Simulation summary

Within hybrid DFT (HSE06), Ge2N2O (Cmc21) (keeping the Ti2N2O lattice) is found to have a computed band gap of 2.73 eV.

Within DFT (PBE), SnNbS4 (P-6m2) is found to have a computed band gap of 0.00 eV.

GaNi6Si (P4/mmm) (under uniaxial strain of +2% in the [110] direction, other dimensions fixed) was studied in DFT (r2SCAN), where its computed band gap equals 0.00 eV.

Within r²SCAN+rVV10, double perovskite MoMnBa2O6 (remark: doubtful: so small a gap may close between the k-points) is found to have a computed band gap of 0.08 eV.

HgAs2O6 (P-31m) was studied in WC, where its computed band gap equals 0.73 eV.

Sn3Si3C4Ge2 (P3m1) (under uniaxial strain of -4.5% in the [1-100] direction, other dimensions fixed) was studied in DFT (LDA), where its computed band gap equals 0.00 eV.

cubic perovskite SnPbO3 (under an applied pressure of 8 GPa) was studied in DFT (LDA), where its computed band gap equals 2.00 eV. In the lab, SnPbO3 (Fd-3m) at ambient pressure shows a band gap of 2.8 eV (powder, UV-vis diffuse reflectance).

Within DFT (r2SCAN), TiZrHf2O8 (P-42m) (+2.4% biaxial strain parallel to (001)) is found to have a computed band gap of 3.75 eV.